Task: estimate the Boltzmann equation in PET-MAD, on a structure that the potential relaxed and DFT didn't result for BeAl2SiN4 (space group Pmn21, no. 31) (temperature: 300).
Answer: off-diagonal fraction κ_OD/κ_L at 300 K (phonon Boltzmann transport, MLFF) 0.28 %, four-phonon scattering fraction for heat-carrying phonons at 300 K (BTE, MLIP) 1.8 %, phonon mean free path at 50% cumulative lattice thermal conductivity at 300 K (BTE, machine-learning potential) 141.6 nm, lattice thermal conductivity κ_a at 300 K (Boltzmann transport, ML potential) 67.36 W m⁻¹ K⁻¹, BTE-calculated LTC along the b axis at 300 K using a machine-learning force field (MLFF) 90.62 W m⁻¹ K⁻¹ and κ_L,c(300 K) from MLIP + phonon BTE 88.91 W m⁻¹ K⁻¹

Task: estimate the DFT (r2SCAN) result for HfMoC2 (space group R-3m).
Answer: crystal density 10.99 g cm⁻³, E_coh per atom 7.33 eV atom⁻¹ and DOS at E_F 0.305 per eV per atom

Q: What does DFT (r2SCAN) give for the (11-20) face of AlSi2As (space group R3m, no. 160)?
A: The surface energy is 1.2 J m-2.

Task: estimate the r2SCAN+rVV10 result for Te2Se (space group P31, no. 144).
Answer: magnetization M 0.0 μB per atom

Task: estimate the r2SCAN+rVV10 result for InO(NO3) (space group P2/c, no. 13).
Answer: magnetization M 0.0 μB per atom

Q: What does r2SCAN+U give for NiV(PO4)2 (space group P21/m, no. 11)?
A: The magnetization M is 0.0 μB per atom.

Task: estimate the anisotropic Eliashberg theory in r2SCAN result for Li2Nb5Pd (space group P4/nmm, no. 129) (spin-orbit: if heavy).
Answer: T_c (anisotropic Eliashberg, r2SCAN, any SOC correction included) 9.8 K

Task: estimate the DFT (r2SCAN) result for Ca3Mg6SnGeSi3 (space group P4mm).
Answer: magnetization M 0.0 μB per atom

Task: estimate the r2SCAN+U result for CuBe4CoO6 (space group R-3m) (temperature: 300).
Answer: phonon thermal conductivity κ_ph in the direction where it is highest, from the Boltzmann equation with r2SCAN+U at 300 K 163.57 W m⁻¹ K⁻¹, κ_l,avg (300 K, isotopically pure, BTE, r²SCAN+U) 125.90 W m⁻¹ K⁻¹, four-phonon scattering fraction for heat-carrying modes at 300 K from the Boltzmann transport equation with r2SCAN+U 5.9 %, MFP above which phonons contribute half of κ_L at 300 K from the Boltzmann transport equation with r²SCAN+U 75.5 nm, r2SCAN+U phonon thermal conductivity in the a direction at 300 K from Boltzmann transport theory 163.57 W m⁻¹ K⁻¹ and r2SCAN+U phonon thermal conductivity in the b direction at 300 K from the Boltzmann transport equation 163.57 W m⁻¹ K⁻¹

Task: estimate the hybrid DFT (HSE06) result for Ca2FeNiH6 (space group Fm-3m).
Answer: calculated minimum direct band gap 1.58 eV

Q: What does r2SCAN+rVV10 give for the (10-1) face of Na4InGa3Bi2Sb14 (space group Pm, no. 6) (remark: may be polar)?
A: The surface energy is 0.6 J m-2.

Q: What does r2SCAN+rVV10 give for MgHg2In6P5S4 (space group I-4m2, no. 119)?
A: The shear modulus is 18 GPa and the E is 50 GPa.

Q: What does AMSET without the carriers' screening of phonons (r2SCAN's bands fitted to HSE06's, with spin-orbit coupling) give for Ag3InGa2Se6 (space group I-4, no. 82)?
A: The Fröhlich scattering fraction for electrons in the impurity-free crystal at 600 K is 92 %, the n-type power factor anisotropy at 600 K (AMSET, best-axis peak over worst-axis value at the same doping) is 1.0, the AMSET-calculated best-axis power factor (PF) at 600 K, maximized over electron concentration is 5.4 μW/(cm K²), the σ (AMSET, n_e = 10¹⁹ cm⁻³, T = 600 K) is 262 S/cm and the electron drift mobility μ computed using AMSET at a carrier density of 10¹⁹ cm⁻³ and 600 K is 163 cm2/V·s.

Task: estimate the r2SCAN+rVV10 result for Sb4O4BrF3 (space group Pc, no. 7).
Answer: cell volume per atom 18 Å³/atom

Q: What does hybrid DFT (HSE06) give for CS2 (space group I-42d, no. 122)?
A: The calculated electronic band gap is 2.4 eV.

Task: estimate the DFT (r2SCAN) result for SiO2 (space group Fddd, no. 70) (without spin polarization).
Answer: crystal density 2.99 g cm⁻³ and E_coh per atom 6.34 eV atom⁻¹
When SiO2 (phase not stated) is measured, the density is 2.65 g/cm³ (crystalline) and the cohesive energy is 6.25 eV per atom (from heats of formation and atomization).

Task: estimate the a photodiode's simulation (drift-diffusion, with HSE06's gap and AMSET on r2SCAN's bands) result for ZnIrSbS2 (space group Pca21, no. 29) (wavelength: 430, thickness: 500, diameter: 20, bias: 1.2, gap: HSE06, bands: semilocal).
Answer: PD bandwidth 23.35 GHz, QE at 430 nm 100 %, bandwidth-efficiency product (BEP) 23.34 GHz and saturation current density J_sat 4633.8 A/cm²

Task: estimate the DFT (r2SCAN) result for w-BN (space group P63mc).
Answer: magnetization M 0.0 μB per atom

Q: What does DFT (r2SCAN) give for ZrCd (space group P4/mmm, no. 123) (remark: the magnetic order is undecided)?
A: The magnetization M is 0.0 μB per atom.

Q: What does hybrid DFT (HSE06) give for BaZnOSe (space group Cmcm, no. 63)?
A: The ΔE_f is -1.9 eV atom⁻¹.

Task: estimate the r2SCAN, of the electrons alone, at long wavelengths result for HBO2 (space group P1, no. 1).
Answer: birefringence δ 0.075 and refr. index 1.650
Experiment gives HBO2 (metaborite, isometric) a refractive index of 1.618 (at 589 nm).

Q: What does HSE06+D3 give for Bi2Te3 (space group Immm, no. 71)?
A: The cell volume per atom is 33 Å³/atom.
Experiment gives Bi2Te3 (R-3m) a volume of 33.87 Å³/atom (diffraction).

Task: estimate the DFT (r2SCAN) result for Y6Sc7Te14 (space group R-3, no. 148) (wavelength: 633, thickness: 10).
Answer: a* minus b* in the CIE L*a*b* colour space 24

Q: What does DFT (r2SCAN) give for KAgTa2Si4O14 (space group P21)?
A: The crystal density is 4.92 g cm⁻³, the E_hull (compound itself excluded from the hull) is 17 meV per atom and the E_coh per atom is 6.37 eV atom⁻¹.

Q: What does G₀W₀@r2SCAN give for YNi2 (space group Fd-3m, no. 227)?
A: The inelastic lifetime τ of 2 eV electrons in the G0W0 approximation is 6.7 fs, the G₀W₀ IMFP for 2 eV electrons is 1.6 nm, the G₀W₀ IMFP for 5 eV electrons is 0.8 nm, the quasihole lifetime at 2 eV from one-shot GW is 3.5 fs and the hot-hole inelastic mean free path λ_h at 2 eV from one-shot GW is 0.5 nm.

Task: estimate the DFT (r2SCAN) result for Al2WO6 (space group P-31m, no. 162).
Answer: shear modulus 185 GPa and E 452 GPa

Task: estimate the DFT (r2SCAN) result for In4Sn3 (space group R-3m, no. 166).
Answer: crystal density 7.16 g cm⁻³, E_coh per atom 2.69 eV atom⁻¹ and DOS at E_F 0.49 per eV per atom

Task: estimate the r2SCAN+rVV10 result for AgTaS2 (space group P63/mmc, no. 194).
Answer: magnetization M 0.0 μB per atom

Q: What does r2SCAN+rVV10 give for AgTe4 (space group C2, no. 5)?
A: The cell volume per atom is 31 Å³/atom.

Task: estimate the revTPSS result for KAgGeS3 (space group Pc, no. 7).
Answer: ΔE_f -0.6 eV atom⁻¹

Task: estimate the DFT (r2SCAN) result for Mg4RhPt (space group I422).
Answer: K_0 71 GPa

Task: estimate the DFT (r2SCAN) result for AlBO3 (space group Cc, no. 9).
Answer: ε(0) 6